Q: What does r2SCAN+D4 give for GaPtGeSe6 (#8)?
A: The modulus of rigidity is 20 GPa and the tensile modulus is 53 GPa.

Q: What does DFT-r2SCAN give for Ga2MgGeP4 (#31)?
A: The modulus of rigidity is 44 GPa and the tensile modulus is 111 GPa.

Task: estimate the DFT-r2SCAN result for Al9Nb2Zr4Mg2Sc2 (#166).
Answer: modulus of rigidity 83 GPa and tensile modulus 198 GPa

Task: estimate the DFT-r2SCAN result for NiAg4Au11 (I4/mmm).
Answer: modulus of rigidity 26 GPa and tensile modulus 73 GPa

Task: estimate the DFT-r2SCAN result for B19 MoIr (Pmma).
Answer: modulus of rigidity 182 GPa and tensile modulus 462 GPa

Q: What does r2SCAN+rVV10 give for Co3MgCa2NaSi3 (#129)?
A: The modulus of rigidity is 37 GPa and the tensile modulus is 87 GPa.

Q: What does r2SCAN+rVV10 give for BeSrBa2O4 (#15)?
A: The modulus of rigidity is 36 GPa and the tensile modulus is 94 GPa.

Q: What does DFT-r2SCAN give for Sc2MgSiO6 (#14)?
A: The modulus of rigidity is 119 GPa and the tensile modulus is 298 GPa.

Task: estimate the DFT-r2SCAN result for UThO4 (#123).
Answer: modulus of rigidity 80 GPa and tensile modulus 211 GPa

Task: estimate the r2SCAN+rVV10 result for Sr3Mg2As2Te2 (R-3m).
Answer: modulus of rigidity 31 GPa and tensile modulus 76 GPa

Task: estimate the DFT-r2SCAN result for TiGeF6 (#146).
Answer: modulus of rigidity 8 GPa and tensile modulus 20 GPa

Q: What does DFT-r2SCAN give for Pd2B (Pa-3)?
A: The modulus of rigidity is 51 GPa and the tensile modulus is 143 GPa.

Q: What does r2SCAN+rVV10 give for bismuth(III) telluride (#164)?
A: The modulus of rigidity is 15 GPa and the tensile modulus is 37 GPa.
When Bi2Te3 (R-3m) is measured, the shear modulus is 18 GPa (polycrystal, 300 K, resonant ultrasound) and the Young's modulus is 32 GPa.

Q: What does DFT-r2SCAN give for Co3WN4 (Pmn21)?
A: The modulus of rigidity is 46 GPa and the tensile modulus is 125 GPa.

Task: estimate the DFT-r2SCAN result for HfScSb (#194) (treated as non-magnetic).
Answer: modulus of rigidity 36.6 GPa and tensile modulus 97.6 GPa

Q: What does r2SCAN+rVV10 give for actinium trichloride (#176)?
A: The modulus of rigidity is 17 GPa and the tensile modulus is 43 GPa.

Q: What does r2SCAN+U give for Ti23RhO48 (#8)?
A: The modulus of rigidity is 67 GPa and the tensile modulus is 180 GPa.

Task: estimate the DFT-r2SCAN result for Ta2Hf6BaSb4S24 (#1).
Answer: modulus of rigidity 17 GPa and tensile modulus 40 GPa

Task: estimate the DFT-r2SCAN result for crocoite (lead chromate).
Answer: modulus of rigidity 22 GPa and tensile modulus 56 GPa

Task: estimate the r2SCAN+rVV10 result for Ta3SbSe6 (#182).
Answer: modulus of rigidity 43 GPa and tensile modulus 108 GPa

Task: estimate the DFT-r2SCAN result for Ti4Au2N3 (#164).
Answer: modulus of rigidity 85 GPa and tensile modulus 225 GPa

Task: estimate the r2SCAN+rVV10 result for Li2GeO6H6 (#147).
Answer: modulus of rigidity 28 GPa and tensile modulus 71 GPa

Q: What does r2SCAN+rVV10 give for K2MgSnSe4 (I-42m)?
A: The modulus of rigidity is 17 GPa and the tensile modulus is 41 GPa.

Task: estimate the r2SCAN+U result for NiV2O6 (C2/m).
Answer: modulus of rigidity 27 GPa and tensile modulus 64 GPa

Q: What does DFT-r2SCAN give for SnTiO4 (#65)?
A: The modulus of rigidity is 109 GPa and the tensile modulus is 280 GPa.

Task: estimate the DFT-r2SCAN result for Ta4Tl2O11 (#20).
Answer: modulus of rigidity 62 GPa and tensile modulus 167 GPa

Task: estimate the DFT-r2SCAN result for Ru8Ti5Ge3 (#221).
Answer: modulus of rigidity 133 GPa and tensile modulus 337 GPa

Task: estimate the DFT-r2SCAN result for Zr24CaNa9N36 (#3).
Answer: modulus of rigidity 80 GPa and tensile modulus 201 GPa

Task: estimate the DFT-r2SCAN result for Sn2Sr5P6 (#55).
Answer: modulus of rigidity 29 GPa and tensile modulus 72 GPa

Task: estimate the DFT-r2SCAN result for InTi2N2 (P4/nmm).
Answer: modulus of rigidity 55.9 GPa and tensile modulus 145 GPa

Q: What does DFT-r2SCAN give for Al7VNb15SiC8 (#156)?
A: The modulus of rigidity is 120 GPa and the tensile modulus is 296 GPa.

Task: estimate the DFT-r2SCAN result for GaInO3 (#33).
Answer: modulus of rigidity 59 GPa and tensile modulus 157 GPa